Computed values

We ran PBEsol on tetragonal perovskite strontium hafnate (biaxially strained by +1% in the (001) plane) and found that its calculated E_g^dir is 4.112 eV. Experiment gives SrHfO3 (Pnma) a band gap of 6.1 eV (film, spectroscopic ellipsometry).
We ran rSCAN on MgCdSTe (#25) and found that its calculated E_g^dir is 1.506 eV.
When K3RbCdAs2 (potassium rubidium cadmium arsenide) (#160) is calculated with HSE06, the calculated E_g^dir is 1.324 eV.
When GeSi3 (P2/m) (-1% biaxial strain in the (010) plane) is calculated with r2SCAN, the calculated E_g^dir is 0.407 eV.
We ran evGW@r2SCAN on Ga2In2TeS3Se2 (#1) and found that its calculated E_g^dir is 2.674 eV.
When CaCdO2 (calcium cadmium oxide) (#166) is calculated with PBE0, the calculated E_g^dir is 4.518 eV. When Cd0.5Ca0.5O (alloy, Fm-3m) is measured, the optical gap is 2.83 eV.
We ran r2SCAN+rVV10 on KSbS2 (#15) and found that its calculated E_g^dir is 1.863 eV. Experiment gives KSbS2 (C2/c) a band gap of 1.67 eV (polycrystal, 300 K, database entry flagged as not calculated).
We ran HSE06 on InAl3P2As2 (#160) (biaxially strained by +2% in the (0001) plane) and found that its calculated E_g^dir is 2.264 eV, its strain-induced change in total energy is 9.418 meV/atom and its mean in-plane stress (negative in compression) is 3.194 GPa.